DFT results

formula, space group, case, method, remark, result, observed
Nb2Co, No. 140, "(110) biaxial strain, ε = -3%", PET-OMAD-S (machine-learned potential), -, "energy relative to the unstrained cell 13.65 meV/atom; mean in-plane stress, positive in tension -5.565 GPa", -
CuIn2SnBi, No. 156, -, SG4, -, energy of formation 0.07 eV per atom, -
RhCu2, No. 139, -, PBEsol, -, "density of states within about 0.2 eV of the Fermi level 1.075 states/eV per atom; mean Fermi velocity 3.162 10⁵ m/s; Drude plasma energy (mean over directions) 5.894 eV; Drude plasma energy (in the basal plane) 6.588 eV; Drude plasma energy (along c) 4.176 eV; resistivity times mean free path, ρλ (mean over directions) 6.795 10⁻¹⁶ Ω m²", -
Ir2GeSb, No. 26, -, vdW-DF-cx, doubtful: it includes the strain energy of another functional's geometry, energy of formation -0.12 eV per atom, -
Mn2Ge, No. 194, +1% biaxial (0001) strain at constant perpendicular cell length, r2SCAN+SOC, -, "density of states within about 0.2 eV of the Fermi level 0.562 states/eV per atom; largest spin moment on one atom 3.455 μB; largest orbital moment on one atom, in size 0.014 μB", -
LaPtP, No. 194, -, r2SCAN+SOC, -, volume 21.2 Å³ per atom, -
ZnO, F-43m, -1.6% biaxial strain in the (110) plane, r2SCAN, -, volume 11.7 Å³ per atom, "unstrained ZnO (P63mc): volume 11.90 Å³/atom (293 K, diffraction)"
CdBe3SeTe3, No. 160, at p = 2 GPa, HSE06, -, calculated smallest direct gap 2.845 eV, -
ScMnCuPt, F-43m, -, HSE06, -, net moment 1.14 μB per atom, -
Ag3Ga, No. 221, "(111) biaxial strain, ε = +1.6%", WC+SOC, -, density of states within about 0.2 eV of the Fermi level 0.325 states/eV per atom; mean Fermi velocity 10.95 10⁵ m/s, -
ZrTa2CN2, No. 107, -, rMS-RPBEl, -, calculated band gap 0.00 eV, -
LiBSe2, No. 122, -, PBEsol, -, energy of formation -0.57 eV per atom, -
Sr2Pd2Au2SiGe3, No. 5, -, PET-OMat-S (machine-learned potential), -, bulk modulus 72 GPa, -
K3ZnF6, No. 2, "(001) biaxial strain, ε = +1.5%", HSE03, -, "energy relative to the unstrained cell 1.061 meV/atom; mean in-plane stress, positive in tension 0.636 GPa", -
ZrAl3-type Pd3In, I4/mmm, -1% uniaxial strain along [001], r2SCAN, -, calculated band gap 0.00 eV, -
MgCd2BeSe4, No. 6, -, DD-RSH-CAM, -, calculated band gap 2.80 eV, -
POBr, P4/nmm, -, LDA, doubtful: it includes the strain energy of another functional's geometry, energy of formation -0.84 eV per atom, -
RbO, No. 71, -, PBEsol, -, mean electron mass 0.66 electron masses, -
YInGa, P3m1, -, PBEsol, -, volume 22.1 Å³ per atom, -
GaAl3As3Sb, No. 156, "(0001) biaxial strain, ε = +1.2%", HSE06, -, calculated band gap 0.81 eV, -
BeZn3TeS3, No. 160, -, r2SCAN, -, lowest optical phonon at the zone centre (negative if imaginary) 82.33 cm⁻¹, -
A15 triniobium tin, -, -2% [111] uniaxial strain, sX-LDA, -, calculated band gap 0.00 eV, "unstrained Nb3Sn (A15, Pm-3n): band gap 0 eV (a metal, no gap)"
Bi4O7, No. 2, +3% biaxial (100) strain at constant perpendicular cell length, HSE06, -, calculated smallest direct gap 2.487 eV, unstrained Bi4O7 (P-1): band gap 1.89 eV (optical gap quoted from earlier work)
CaAuZn2Sn, I4mm, -, HSE06, -, energy of formation -0.42 eV per atom, -
Co2Al2Si, No. 164, -, HSE06, without LO-TO splitting, top optical phonon 394 cm⁻¹, -
TiMo2Ru, I4/mmm, -, HSE06, -, density of states within about 0.2 eV of the Fermi level 0.287 states/eV per atom, -
Ti3Ru, No. 71, "(001) biaxial strain, ε = -2%", r2SCAN+SOC, -, density of states within about 0.2 eV of the Fermi level 1.012 states/eV per atom; mean Fermi velocity 2.745 10⁵ m/s, -
CaReF6, R-3m, on the lattice of SrReF6, DD-RSH-CAM, -, largest spin moment on one atom 1.963 μB, -
YRuZn, No. 187, -, RPA@r2SCAN, -, energy of formation -0.27 eV per atom, -
AlScIn2N4, No. 65, -, r2SCAN, -, lowest optical phonon at the zone centre (negative if imaginary) 80.56 cm⁻¹, -
V3Cu2, I4/mmm, at 3 GPa, HISS, -, density of states within about 0.2 eV of the Fermi level 0.476 states/eV per atom, -
CrSn2, No. 139, -, PBEsol, -, bulk modulus 115 GPa, -